Computed values

Task: estimate the MACE-MPA-0 (machine-learned potential) result for tetragonal LiBeAs(100) surface [P4/nmm, tetragonal] (14.9 Å thick film).
Answer: E_surf 0.6 J/m^2

Q: What does PBE give for the (11-20) surface of GaInAsSb [R3m] (4.4 Å film)?
A: The average nearest-neighbor distance is 2.562 angstrom, the slab thickness between the outermost nuclei is 3.187 angstrom and the shortest nearest-neighbor distance is 2.441 angstrom.

Task: estimate the WC result for orthorhombic IrNi2Cu(110) surface [Pmmm, orthorhombic] (8.5 Å thick film).
Answer: electronic DOS in a window of about ±0.2 eV centered on the Fermi energy 1.527 states/eV per atom, spin polarisation in the vicinity of the Fermi level -21.28 % and largest single-site spin moment (m_max) 0.430 μB

Task: estimate the r²SCAN result for a neutral native aluminum interstitial (Al_{i}) in triclinic Al5PAs3Sb [P1, triclinic] (30-atom host supercell, chemical potentials taken from the elemental phases).
Answer: ΔEf 3.5 eV

Measurements on CaO (Fm-3m) find a mean surface energy of 1.31 J/m² (296 K, total surface energy, heat of solution).
Task: estimate the rigid-ion Morse (force field) result for calcia(110) surface (10.2 Å thick film).
Answer: E_surf 1.5 J/m^2

Q: What does GFN1-xTB (tight binding) give for Si3Ge5 [P-43m]?
A: The highest zone-center phonon frequency of the computed cell is 325.7 cm^-1 and the ΔE_mix vs. Fd-3m Si and Fd-3m Ge is -46.22 meV/atom.

When BaSi (Cmcm) is measured, the formation enthalpy is -100.2 kJ/mol (powder, Knudsen effusion vapour pressures).
Task: estimate the PET-OMAD-S (machine-learned potential) result for orthorhombic barium monosilicide [Cmcm, orthorhombic].
Answer: enthalpy of formation -0.5 eV per atom

Q: What does PBE give for a neutral vacant niobium site (Va_{Nb}) in 1T-niobium disulphide [P-3m1, trigonal] (biaxially strained by +1% in the (0001) plane, cell of 27 atoms)?
A: The electronic DOS in a window of about ±0.4 eV centered on the Fermi energy is 0.388 states/eV per atom.

Q: What does r²SCAN give for In5GaSb3As3 [Cm]?
A: The enthalpy of formation is -0.3 eV per atom.

Q: What does PBEsol give for orthorhombic TiVO4(100) surface [Cmmm, orthorhombic] (6.4 Å thick film) (remark: doubtful)?
A: The electronic DOS in a window of about ±0.2 eV centered on the Fermi energy is 0.219 states/eV per atom and the spin polarisation in the vicinity of the Fermi level is 94.11 %.

Task: estimate the SevenNet-0 (machine-learned potential) result for monoclinic Sc2TiSiO7 [Cm, monoclinic].
Answer: frequency of the lowest Γ-point optical mode (negative values denote imaginary frequencies) 127.1 cm^-1

Q: What does PBEsol give for a zirconium-for-hafnium substitution (Zr_{Hf}) in tetragonal HfTiN2 [P4/mmm, tetragonal] (doped with 25% zirconium)?
A: The electronic DOS in a window of about ±0.4 eV centered on the Fermi energy is 0.414 states/eV per atom.

Task: estimate the PBEsol result for a copper-for-zinc substitution (Cu_{Zn}) in monoclinic MgZnO2 [Cm, monoclinic] (-1.5% (10-10) biaxial strain ({211} of the parent cubic lattice), 1 out of 9 replaced).
Answer: a 5.687 angstrom, unit-cell parameter b 3.186 angstrom, lattice parameter c 5.536 angstrom, mean distance between the dopant and its 4 nearest neighbours 1.978 angstrom and relative change in mean atomic volume -0.033 %

Q: What does PBEsol give for a (001) film of HfTa2Ge2Si4 (slab thickness of about 13 Å, indexed in the ordered cell, Si atoms nearest the surface replaced with Ga)?
A: The average nearest-neighbor distance is 2.628 angstrom, the distance between the outermost atomic planes is 11.64 angstrom and the minimum distance d_min from a substitution site to any atom in the rest of the slab is 2.767 angstrom.

In experiments on Fe (bcc α), the saturation moment per atom is 2.2 μB.
Task: estimate the PBE result for cubic iron [Fm-3m, cubic] (remark: doubtful).
Answer: magnetic moment 0.1 μB/atom

Task: estimate the vdW-DF result for TlInS2 [I222].
Answer: enthalpy of formation -0.5 eV per atom

Task: estimate the PBEsol result for monoclinic Si8Ge6SnC [Cm, monoclinic].
Answer: Sn–neighbour distance averaged over the 4 closest atoms 2.543 angstrom and C–neighbour distance averaged over the 4 closest atoms 2.080 angstrom

Q: What does r²SCAN give for Cd substituting for Al in AlGa3P4 [P-43m] (1 in 4)?
A: The calculated largest spacing between adjacent energy levels near the Fermi level is 1.839 eV and the calculated highest occupied to lowest unoccupied eigenvalue gap is 0.000 eV.

Task: estimate the SevenNet-0 (machine-learned potential) result for orthorhombic Pd2SiGe [Pmc21, orthorhombic].
Answer: enthalpy of formation -0.5 eV per atom

Q: What does HSE06@PBE give for a sheet of Hf4S5Se3 [Cm] (2 layers)?
A: The calculated direct gap Eg,dir is 1.770 eV.

Q: What does PBEsol give for a lithium-for-silver substitution (Li_{Ag}) (site 1 of 5) in monoclinic Ag5CuSn2 [Pm, monoclinic] (1 in every 20 substituted)?
A: The substitution energy is -0.8 eV.

Q: What does PBEsol give for monoclinic SnSi3(100) surface [C2/m, monoclinic] (film thickness: 9.9 Å, termination: H)?
A: The E_vac − E_VBM is 4.7 eV.

Q: What does PBEsol give for orthorhombic Ag2CuSn(100) surface [Pmn21, orthorhombic] (9.2 Å thick film)?
A: The WF is 4.6 eV.

Q: What does PBE+D3(BJ) give for a scandium-for-titanium substitution (Sc_{Ti}) in 1T-titanium(IV) sulfide (25% Sc doping, +3% biaxial strain in the (0001) plane)?
A: The electronic DOS in a window of about ±0.4 eV centered on the Fermi energy is 0.239 states/eV per atom.

Task: estimate the rev-vdW-DF2 result for a sheet of rhombohedral CuAlPBr [R3m, rhombohedral] (4-layer slab) (remark: doubtful).
Answer: WF 4.6 eV

Task: estimate the PBEsol result for cubic InGa3Sb4 [P-43m, cubic].
Answer: bulk modulus K 49 GPa

Q: What does PBE give for the (101) face of white tin (tin) (22.7 Å thick film)?
A: The average nearest-neighbor distance is 2.997 angstrom, the slab thickness between the outermost nuclei is 19.67 angstrom and the shortest nearest-neighbor distance is 2.960 angstrom.

Q: What does PBE give for O substituting for N (site 1 of 5) in Sc2InAl2N5 [R3m] (6.67% O)?
A: The a is 3.105 angstrom, the lattice parameter c is 38.11 angstrom, the mean distance between the dopant and its 6 nearest neighbours is 2.244 angstrom and the relative change in mean atomic volume is -0.007 %.

When HfTiO4 (orthorhombic alpha-PbO2 type, disordered, Pbcn) is measured, the formation enthalpy is -2034 kJ/mol (powder, 298 K, oxide-melt solution calorimetry with tabulated oxide enthalpies).
Task: estimate the MACE-MPA-0+D3(BJ) (machine-learned potential) result for orthorhombic hafnium titanate [Pmc21, orthorhombic].
Answer: enthalpy of formation -3.3 eV per atom

Q: What does PET-MAD-S 1.6 (machine-learned potential) give for orthorhombic SnSi2C3 [Imm2, orthorhombic] (remark: doubtful: it includes the strain energy of another functional's geometry)?
A: The enthalpy of formation is 0.6 eV per atom.

Q: What does PBEsol give for cubic cesium zirconium iodide(111) surface [Fm-3m, cubic] (13.3 Å thick film)?
A: The conduction band minimum below the vacuum level is 3.8 eV.

Q: What does PBEsol give for rhombohedral HfZrCN [R3m, rhombohedral]?
A: The electronic DOS in a window of about ±0.2 eV centered on the Fermi energy is 0.241 states/eV per atom and the average Fermi velocity is 8.544 10⁵ m/s.